DFT results

When B1 barium selenide is calculated with B3PW91, the calculated energy gap is 3.23 eV. Experimentally, it has a band gap of 3.58 eV.

We ran DFT-PBEsol on YGaN2 (P-4m2, No. 115) ((110) in-plane biaxial strain of -0.75%) and found that its unit-cell parameter a is 3.465 angstrom, its unit-cell parameter c is 4.796 angstrom, its ρ_calc is 5.384 g/cm3, its average nearest-neighbour interatomic distance is 2.062 angstrom, its minimum first-shell distance around Ga is 2.013 angstrom and its longest center-to-vertex distance in the Ga coordination polyhedron is 2.013 angstrom.